Calculated properties

| Crystal | Space group | Case | Functional | Remark | Work function [eV] | lab value |
|---|---|---|---|---|---|---|
| TaN(100) surface | Fm-3m, #225 | bulk cleaved between atomic layers separated by 2.20 Å, 15.4 Å slab with Ta and N in each outermost layer, after relaxation in the 1×1 in-plane cell | r²SCAN | in r2SCAN the structure is unstable, or nearly so, even before it's strained; may depend on the slab's thickness; r2SCAN probably overstates the clean faces' magnetism | 2.98 | TaN (phase not stated): work function 4.3 eV (film, approximate, gate metal) |
| TiN(201) surface | Fm-3m, #225 | stepped surface with (100) terraces, unreconstructed | r²SCAN+rVV10 on rescaled PBEsol geometries | not checked against measurements | 2.97 | TiN (Fm-3m): work function 3.75 eV |
| AlMo3(111) surface | Pm-3n, #223 | outer planes as cut: Al/Mo3/Al/Mo3 at depths of 0.0/0.7/1.4/2.1 Å | r²SCAN+rVV10//rev-vdW-DF2 | not checked against measurements | 4.31 | - |
| TiAl3(101) surface | I4/mmm, #139 | outer planes as cut: Al/Ti/Al/Al at depths of 0.0/0.9/1.8/2.6 Å, axes: 3.8 × 3.8 × 8.6 Å | RPBE//rev-vdW-DF2 | not checked against measurements | 4.26 | - |
| AlCu(110) surface | C2/m, #12 | outer planes as cut: Cu/Cu/Cu/Al at depths of 0.0/0.4/0.8/1.0 Å, axes: 12.1 × 4.1 × 6.9 Å | r²SCAN+rVV10//rev-vdW-DF2 | not checked against measurements | 4.45 | - |
| TiSi(011) surface | Pnma, #62 | outer planes as cut: Ti2/Ti2/Si2/Si2 at depths of 0.0/0.7/1.5/2.1 Å, axes: 6.5 × 3.6 × 5.0 Å | RPBE//rev-vdW-DF2 | not checked against measurements | 3.56 | - |
| Rh(111) under 1.5% of biaxial compression | - | - | GGA-PBEsol | - | 5.33 | - |
| Ir(111) under 3% of biaxial compression | - | - | GGA-PBEsol | - | 5.61 | - |
| palladium (110) surface | - | - | RPBE | the slab's magnetism may be an artefact | 4.67 | - |
| Ru(10-10) surface | P6_3/mmc, #194 | non-reconstructed, terrace with the narrow spacing between its top two layers | GGA-PBEsol | not checked against measurements | 4.89 | Ru (hcp, P63/mmc): work function 5.14 eV (single crystal, (10-10) face) |
| NiSi2(100) surface | Fm-3m, #225 | outer planes as cut: Ni/Si2/Ni/Si2 at depths of 0.0/1.4/2.7/4.1 Å | rev-vdW-DF2 | not checked against measurements | 4.49 | NiSi2 (Fm-3m): work function 5.03 eV |
| Cu(111) with a 1 ML pseudomorphic Ir cap | - | - | GGA-PBEsol | the added element's arrangement is assumed | 5.72 | - |
| Co | P6_3/mmc, #194 | (1 1 -2 10) free surface, stepped surface with (0001) terraces, unreconstructed | RPBE on rescaled PBEsol geometries | not checked against measurements | 4.26 | - |
| Mo(833) surface | Im-3m, #229 | stepped surface with (211) terraces, unreconstructed | LDA on rescaled PBEsol geometries | not checked against measurements | 4.27 | Mo (bcc, Im-3m): work function 4.4 eV (polycrystal) |
| NiSi(102) surface | Pnma, #62 | outer planes as cut: Ni/Si/Ni/Ni at depths of 0.0/0.1/0.6/1.3 Å, axes: 5.2 × 3.4 × 5.6 Å | rev-vdW-DF2 | not checked against measurements | 4.61 | NiSi (Pnma): work function 4.82 eV |
| Mo5Si3(101) surface | I4/mcm, #140 | outer planes as cut: Mo/MoSi/Mo/Si at depths of 0.0/0.1/0.2/0.5 Å, axes: 9.7 × 9.7 × 4.9 Å | optB88-vdW//rev-vdW-DF2 | not checked against measurements | 4.38 | - |
| TiSi2(110) surface | Fddd, #70 | outer planes as cut: Ti2/Si2/Si2/Ti2 at depths of 0.0/0.7/1.4/2.1 Å, axes: 4.8 × 8.3 × 8.5 Å | RPBE//rev-vdW-DF2 | not checked against measurements | 3.24 | TiSi2 (Fddd): work function 4 eV |
| Ni2Si(110) surface | Pnma, #62 | outer planes as cut: Ni/Si/Si/Ni at depths of 0.0/0.1/0.4/0.5 Å, axes: 5.0 × 3.7 × 7.0 Å | rev-vdW-DF2 | not checked against measurements | 4.98 | Ni2Si (Pnma): work function 4.94 eV |
| Pd2Si(10-10) surface | P-62m, #189 | outer planes as cut: Pd/Si/Pd/Pd2Si at depths of 0.0/0.3/0.7/2.2 Å | optB88-vdW//rev-vdW-DF2 | not checked against measurements | 4.96 | Pd2Si (P-62m): work function 5.1 eV (approximate mid-value of reported values) |
| Al3Zr(103) surface | I4/mmm, #139 | outer planes as cut: Al/Al/Al/Zr at depths of 0.0/0.4/0.8/1.2 Å, axes: 4.0 × 4.0 × 17.3 Å | r²SCAN+rVV10//rev-vdW-DF2 | not checked against measurements | 4.36 | Al3Zr (phase not stated): work function 3.31 eV (1400 K, approximate) |
| ZrSi2(111) surface | Cmcm, #63 | outer planes as cut: Si2/Si/Zr/Zr at depths of 0.0/0.8/0.9/1.7 Å, axes: 3.7 × 14.8 × 3.7 Å | optB88-vdW//rev-vdW-DF2 | not checked against measurements | 4.65 | ZrSi2 (Cmcm): work function 3.9 eV (approximate mid-value of reported values) |
| RuAl | Pm-3m | (2 2 -1) surface, unreconstructed, vicinal to (110), second lowest-energy edge termination in PBEsol at midway chemical potentials, whose least coordinated atom is Ru with 7 neighbours, with 0.5 fewer Al atoms per period than the crystal and its terraces would have | RPBE on rescaled PBEsol geometries | not checked against measurements | 4.56 | - |
| RhSi(102) surface | Pnma, #62 | outer planes as cut: Si/Rh/Si/Rh at depths of 0.0/0.1/0.4/0.9 Å, axes: 5.6 × 3.1 × 6.4 Å | r²SCAN+rVV10//rev-vdW-DF2 | not checked against measurements | 4.89 | - |
| W | Im-3m, #229 | (6 5 -1) free surface, stepped surface with (110) terraces, unreconstructed | RPBE on rescaled PBEsol geometries | not checked against measurements | 4.52 | - |
| TaSi2(10-12) surface | P6_422, #181 | outer planes as cut: Si/Si2/Si/TaSi at depths of 0.0/0.5/0.9/1.3 Å | optB88-vdW//rev-vdW-DF2 | not checked against measurements | 5.11 | TaSi2 (P6222): work function 4.71 eV (298 K) |
| MoSi2(101) surface | I4/mmm, #139 | outer planes as cut: Si/Si/Mo/Si at depths of 0.0/1.0/2.0/3.0 Å, axes: 3.2 × 3.2 × 7.9 Å | optB88-vdW//rev-vdW-DF2 | not checked against measurements | 5.76 | MoSi2 (I4/mmm): work function 4.5 eV |
| Pt2Si | I4/mmm | (100) surface, axes: 4.0 × 4.0 × 6.0 Å | r²SCAN+rVV10//rev-vdW-DF2 | not checked against measurements | 5.33 | Pt2Si (I4/mmm): work function 5.6 eV (approximate mid-value of reported values) |
| Al(557) surface | Fm-3m, #225 | stepped surface with (111) terraces, unreconstructed | r²SCAN+rVV10 on rescaled PBEsol geometries | not checked against measurements | 4.22 | Al (Fm-3m): work function 4.1 eV (gate electrode metal) |
| HfSi(111) surface | Pnma, #62 | outer planes as cut: Si/Si/Hf/Si at depths of 0.0/0.4/1.0/1.2 Å, axes: 6.9 × 3.8 × 5.2 Å | rev-vdW-DF2 | not checked against measurements | 4.75 | - |
| Mo3Si(211) surface | Pm-3n, #223 | outer planes as cut: Mo2/Mo2/Mo2Si2/Mo2 at depths of 0.0/1.0/1.5/2.0 Å | rev-vdW-DF2 | not checked against measurements | 4.03 | - |
| ScSi(111) surface | Cmcm, #63 | outer planes as cut: Si/Sc/Sc/Si at depths of 0.0/0.1/0.7/0.9 Å, axes: 4.0 × 9.9 × 3.7 Å | rev-vdW-DF2 | not checked against measurements | 4.26 | - |
| IrSi(201) surface | Pnma, #62 | outer planes as cut: Si/Ir/IrSi/IrSi at depths of 0.0/0.4/0.6/1.6 Å, axes: 5.6 × 3.3 × 6.3 Å | optB88-vdW//rev-vdW-DF2 | not checked against measurements | 4.99 | IrSi (Pnma): work function 5.08 eV (photoemission in UHV) |